[rMS-RPBEl] RuRh3Ga4 (P4/mmm): average volume per atom = 13.6 Å³ per atom
[rSCAN] L12 HfIr₃, at 2 GPa: average volume per atom = 15.2 Å³ per atom [experiment: HfIr3 (Pm-3m) at ambient pressure: volume = 15.23 Å³/atom (diffraction)]
[PBEsol+U] LaLuCu₂O₂Se₂ (P4mm): average volume per atom = 16.7 Å³ per atom
[DFT (LDA)] NbPd (Pmma): average volume per atom = 15.5 Å³ per atom
[DFT (PBEsol)] V₂Mo₃ (R3̄m): average volume per atom = 14.3 Å³ per atom
[DFT (PBEsol)] MoGaSb (I4mm): average volume per atom = 16.9 Å³ per atom
[CHGNet 0.3.0 (machine-learned potential)] Ta2NiIrPt2Zn2 (C222), -0.8% biaxial strain in the (001) plane: average volume per atom = 15.0 Å³ per atom
[DFT (PBEsol)] Fe₃Pt₆MnNi₂ (C2/m) (remark: not the ground state): average volume per atom = 13.4 Å³ per atom
[DFT (PBEsol)] RbC (P6̄2m): average volume per atom = 26.5 Å³ per atom
[BEEF-vdW] RhCu₂Al (F4̄3m): average volume per atom = 13.2 Å³ per atom
[BEEF-vdW] CaGe₃S₄ (Pm), -1.2% biaxial strain in the (010) plane: average volume per atom = 22.5 Å³ per atom
[DFT (r2SCAN)] Sc₂Au₂C (R3̄m): average volume per atom = 17.2 Å³ per atom
[DFT (PBEsol)] Hg2Zn2STe3 (Pm): average volume per atom = 28.7 Å³ per atom
[DFT (PBEsol)] Eu2O2S (P-3m1): average volume per atom = 17.0 Å³ per atom
[DFT (r2SCAN)] Sc₂S (P3̄m1), +3.6% uniaxial strain along [1-100]: average volume per atom = 21.2 Å³ per atom
[DFT (LDA)] BaLaCu₂As₂ (P3̄m1): average volume per atom = 21.8 Å³ per atom
[hybrid DFT (HSE06)] Rb₂AuBr₃Cl (Amm2): average volume per atom = 37.8 Å³ per atom
[mBEEF] Be4SeTe3 (P-4m2): average volume per atom = 21.0 Å³ per atom
[PET-OMat-S (machine-learned potential)] MgF2 (Fd-3m): average volume per atom = 27.4 Å³ per atom [experiment: MgF2 (P42/mnm): volume = 10.87 Å³/atom (diffraction)]
[DFT (r2SCAN)] SrCaSn₃O₈ (Cm): average volume per atom = 14.4 Å³ per atom
[hybrid DFT (HSE06)] D022 TaAl₃ (I4/mmm), -1% biaxial strain in the (100) plane: average volume per atom = 15.5 Å³ per atom [experiment: unstrained TaAl3 (I4/mmm): volume = 15.75 Å³/atom (293 K, diffraction)]
[DFT (r2SCAN)] Lu₄Te₃SeS₃ (C2): average volume per atom = 26.7 Å³ per atom
[DFT (PBEsol)] Sn4S2SeTe (I-4m2), at 1.5 GPa: average volume per atom = 25.7 Å³ per atom
[DFT (r2SCAN)] In3GaAlP5 (R3m): average volume per atom = 23.6 Å³ per atom